Calculated properties

formula, symmetry, method, result, measured
B2 Ba2 O6 Sr1, "R-3m, no. 166", r2SCAN shifted to the HSE06 gap, static refractive index n(0) 1.75; clamped-ion dielectric permittivity ε(∞) 3.06; refractive index at 589 nm 1.77; optical birefringence (λ → ∞) 0.076; optical birefringence at 589 nm 0.081; ν_d 53, -
Au1 Cl6 Tl1 V1, "P1, no. 1", r2SCAN+U+rVV10 shifted to the HSE06 gap, static refractive index n(0) 2.23; clamped-ion dielectric permittivity ε(∞) 4.99; refractive index at 589 nm 2.27; optical birefringence (λ → ∞) 0.353; optical birefringence at 589 nm 0.411; photon energy at which the direct absorption coefficient reaches 1 μm⁻¹ 1.81 eV, -
BaHfSi2O7, C2, r2SCAN shifted to the HSE06 gap, static refractive index n(0) 1.76; clamped-ion dielectric permittivity ε(∞) 3.11; refractive index at 589 nm 1.78; optical birefringence (λ → ∞) 0.040; optical birefringence at 589 nm 0.041; ν_d 57, -
Cl9 Cs3 Ru2, "P6_3/mmc, no. 194", r2SCAN+rVV10 shifted to the HSE06 gap, static refractive index n(0) 2.00; clamped-ion dielectric permittivity ε(∞) 4.00; refractive index at 589 nm 1.97; optical birefringence (λ → ∞) 0.262; optical birefringence at 589 nm 0.395; photon energy at which the direct absorption coefficient reaches 1 μm⁻¹ 1.88 eV, -
Cu2 Gd2 O2 Se1 Te1, "P4mm, no. 99", r2SCAN shifted to the HSE06 gap, static refractive index n(0) 2.75; clamped-ion dielectric permittivity ε(∞) 7.56; refractive index at 589 nm 3.06; optical birefringence (λ → ∞) 0.059; optical birefringence at 589 nm 0.144; photon energy at which the direct absorption coefficient reaches 1 μm⁻¹ 2.24 eV, -
CaLa2Fe3O9, Pnma, r2SCAN+U shifted to the HSE06 gap, static refractive index n(0) 2.92; clamped-ion dielectric permittivity ε(∞) 8.51; refractive index at 589 nm 2.30; optical birefringence (λ → ∞) 0.156; optical birefringence at 589 nm 1.307; photon energy at which the direct absorption coefficient reaches 1 μm⁻¹ 0.91 eV, -
Ag1 Br5 Fe1 Rb1, "C2/c, no. 15", r2SCAN+U+rVV10 shifted to the HSE06 gap, static refractive index n(0) 1.99; clamped-ion dielectric permittivity ε(∞) 3.98; refractive index at 589 nm 1.99; optical birefringence (λ → ∞) 0.110; optical birefringence at 589 nm 0.385; photon energy at which the direct absorption coefficient reaches 1 μm⁻¹ 1.79 eV, -
Gd1 O3 Sc1, "Pnma, no. 62", r2SCAN shifted to the HSE06 gap, static refractive index n(0) 2.02; clamped-ion dielectric permittivity ε(∞) 4.08; refractive index at 589 nm 2.05; optical birefringence (λ → ∞) 0.046; optical birefringence at 589 nm 0.049; ν_d 46, "Gd1 O3 Sc1 (Pnma): refractive index = 2.17 (film, ellipsometry at 400 nm)"
Ag3 Na1 S2, "Fd-3m, no. 227", r2SCAN shifted to the HSE06 gap, static refractive index n(0) 2.59; clamped-ion dielectric permittivity ε(∞) 6.72; refractive index at 589 nm 2.87; photon energy at which the direct absorption coefficient reaches 1 μm⁻¹ 2.44 eV; calculated energy difference ΔE (absorption onset minus band gap) 0.49 eV; photon energy at which the direct absorption coefficient reaches 10 μm⁻¹ 2.89 eV, -
Hg1 O2, "C2/m, no. 12", r2SCAN+rVV10 shifted to the HSE06 gap, static refractive index n(0) 2.19; clamped-ion dielectric permittivity ε(∞) 4.79; refractive index at 589 nm 2.31; optical birefringence (λ → ∞) 0.462; optical birefringence at 589 nm 0.576; photon energy at which the direct absorption coefficient reaches 1 μm⁻¹ 2.79 eV, -
Ag2 Cr1 F5, "Immm, no. 71", r2SCAN+U shifted to the HSE06 gap, static refractive index n(0) 1.68; clamped-ion dielectric permittivity ε(∞) 2.84; refractive index at 589 nm 1.71; optical birefringence (λ → ∞) 0.086; optical birefringence at 589 nm 0.097; ν_d 39, -
Cl8 Li2 Sr1 U1, "Cmmm, no. 65", r2SCAN+U shifted to the HSE06 gap, static refractive index n(0) 1.69; clamped-ion dielectric permittivity ε(∞) 2.86; refractive index at 589 nm 1.72; optical birefringence (λ → ∞) 0.061; optical birefringence at 589 nm 0.069; ν_d 36, -
F6 Hg1 Ru1, "P-1, no. 2", r2SCAN shifted to the HSE06 gap, static refractive index n(0) 1.82; clamped-ion dielectric permittivity ε(∞) 3.32; refractive index at 589 nm 2.23; optical birefringence (λ → ∞) 0.152; optical birefringence at 589 nm 0.774; photon energy at which the direct absorption coefficient reaches 1 μm⁻¹ 2.10 eV, -
Co1 Mg1 O6 Te1, "P-31c, no. 163", r2SCAN+U shifted to the HSE06 gap, static refractive index n(0) 2.24; clamped-ion dielectric permittivity ε(∞) 5.01; refractive index at 589 nm 2.41; optical birefringence (λ → ∞) 0.248; optical birefringence at 589 nm 0.314; photon energy at which the direct absorption coefficient reaches 1 μm⁻¹ 2.68 eV, -
Li2 Mn1 Np1 O6, "R3, no. 146", r2SCAN shifted to the HSE06 gap, static refractive index n(0) 2.42; clamped-ion dielectric permittivity ε(∞) 5.88; refractive index at 589 nm 2.57; optical birefringence (λ → ∞) 0.041; optical birefringence at 589 nm 0.045; ν_d 13, -
Cs1 N1 O3, "Pmmn, no. 59", r2SCAN shifted to the HSE06 gap, static refractive index n(0) 1.60; clamped-ion dielectric permittivity ε(∞) 2.57; refractive index at 589 nm 1.62; optical birefringence (λ → ∞) 0.217; optical birefringence at 589 nm 0.233; ν_d 47, "Cs1 N1 O3 (hexagonal, P31): refractive index = 1.55"
Br6 In2 Sc1 Tl1, "R-3, no. 148", r2SCAN+rVV10 shifted to the HSE06 gap, static refractive index n(0) 2.14; clamped-ion dielectric permittivity ε(∞) 4.58; refractive index at 589 nm 2.26; optical birefringence (λ → ∞) 0.020; optical birefringence at 589 nm 0.019; ν_d 12, -
Ga1 Mg1 Mn1 O4, "P4_122, no. 91", r2SCAN+U shifted to the HSE06 gap, static refractive index n(0) 1.91; clamped-ion dielectric permittivity ε(∞) 3.64; refractive index at 589 nm 1.95; optical birefringence (λ → ∞) 0.162; optical birefringence at 589 nm 0.182; ν_d 31, -
Ga1 In1 O5 Zn2, "Cm, no. 8", r2SCAN shifted to the HSE06 gap, static refractive index n(0) 1.93; clamped-ion dielectric permittivity ε(∞) 3.72; refractive index at 589 nm 1.99; optical birefringence (λ → ∞) 0.019; optical birefringence at 589 nm 0.017; photon energy at which the direct absorption coefficient reaches 1 μm⁻¹ 2.92 eV, -
K2ThBr2Cl4, I4/mmm, r2SCAN+rVV10 shifted to the HSE06 gap, static refractive index n(0) 1.72; clamped-ion dielectric permittivity ε(∞) 2.97; refractive index at 589 nm 1.75; optical birefringence (λ → ∞) 0.021; optical birefringence at 589 nm 0.025; ν_d 36, -
Ag2 Ce1 Se4 Tl2, "C2/m, no. 12", r2SCAN+rVV10 shifted to the HSE06 gap, static refractive index n(0) 2.99; clamped-ion dielectric permittivity ε(∞) 8.96; refractive index at 589 nm 3.79; optical birefringence (λ → ∞) 0.155; optical birefringence at 589 nm 0.468; photon energy at which the direct absorption coefficient reaches 1 μm⁻¹ 1.65 eV, -
C8H10N4O4, "P-1, no. 2", r2SCAN+rVV10 shifted to the HSE06 gap, static refractive index n(0) 1.78; clamped-ion dielectric permittivity ε(∞) 3.18; refractive index at 589 nm 1.84; optical birefringence (λ → ∞) 0.524; optical birefringence at 589 nm 0.615; ν_d 16, -
Fr1 Li1 Pb1 S2, "C2/m, no. 12", r2SCAN+rVV10 shifted to the HSE06 gap, static refractive index n(0) 2.23; clamped-ion dielectric permittivity ε(∞) 4.99; refractive index at 589 nm 2.40; optical birefringence (λ → ∞) 0.041; optical birefringence at 589 nm 0.083; photon energy at which the direct absorption coefficient reaches 1 μm⁻¹ 2.58 eV, -
H3 Na1 O6 Se2, "Pc, no. 7", r2SCAN shifted to the HSE06 gap, static refractive index n(0) 1.70; clamped-ion dielectric permittivity ε(∞) 2.90; refractive index at 589 nm 1.73; optical birefringence (λ → ∞) 0.139; optical birefringence at 589 nm 0.146; ν_d 38, -
Br8 Cr1 Cs1 Ge2, "P-3, no. 147", r2SCAN+U+rVV10 shifted to the HSE06 gap, static refractive index n(0) 2.13; clamped-ion dielectric permittivity ε(∞) 4.55; refractive index at 589 nm 2.26; optical birefringence (λ → ∞) 0.063; optical birefringence at 589 nm 0.098; photon energy at which the direct absorption coefficient reaches 1 μm⁻¹ 2.55 eV, -
C26H10F2N4S2, "P-1, no. 2", r2SCAN+rVV10 shifted to the HSE06 gap, static refractive index n(0) 2.42; clamped-ion dielectric permittivity ε(∞) 5.83; optical birefringence (λ → ∞) 1.026; optical birefringence at 589 nm 1.170; photon energy at which the direct absorption coefficient reaches 1 μm⁻¹ 0.94 eV; calculated energy difference ΔE (absorption onset minus band gap) 0.05 eV, -
B3 S10 Tl3, "P-1, no. 2", r2SCAN shifted to the HSE06 gap, static refractive index n(0) 2.42; clamped-ion dielectric permittivity ε(∞) 5.87; refractive index at 589 nm 2.58; optical birefringence (λ → ∞) 0.214; optical birefringence at 589 nm 0.239; ν_d 11, -
F6 K1 Na1 Sn2, "R3, no. 146", r2SCAN shifted to the HSE06 gap, static refractive index n(0) 1.61; clamped-ion dielectric permittivity ε(∞) 2.59; refractive index at 589 nm 1.64; optical birefringence (λ → ∞) 0.030; optical birefringence at 589 nm 0.039; ν_d 27, -
Cl8 K1 Rb1 V2, "R-3, no. 148", r2SCAN+U+rVV10 shifted to the HSE06 gap, static refractive index n(0) 1.69; clamped-ion dielectric permittivity ε(∞) 2.84; refractive index at 589 nm 1.72; optical birefringence (λ → ∞) 0.003; optical birefringence at 589 nm 0.004; ν_d 25, -
Gd1 In3 S6, "P2_1/m, no. 11", r2SCAN shifted to the HSE06 gap, static refractive index n(0) 2.73; clamped-ion dielectric permittivity ε(∞) 7.44; refractive index at 589 nm 3.04; optical birefringence (λ → ∞) 0.079; optical birefringence at 589 nm 0.232; photon energy at which the direct absorption coefficient reaches 1 μm⁻¹ 2.22 eV, -
nadorite (PbSbO2Cl), -, r2SCAN shifted to the HSE06 gap, static refractive index n(0) 2.26; clamped-ion dielectric permittivity ε(∞) 5.11; refractive index at 589 nm 2.35; optical birefringence (λ → ∞) 0.091; optical birefringence at 589 nm 0.078; ν_d 17, "refractive index = 2.35 (nadorite, single crystal, at 671 nm, lithium light)"
Al2 B1 Ca2 Mn1 O16 Si4, "P-1, no. 2", r2SCAN+U shifted to the HSE06 gap, static refractive index n(0) 1.78; clamped-ion dielectric permittivity ε(∞) 3.18; refractive index at 589 nm 1.71; optical birefringence (λ → ∞) 0.192; optical birefringence at 589 nm 0.083; photon energy at which the direct absorption coefficient reaches 1 μm⁻¹ 1.41 eV, -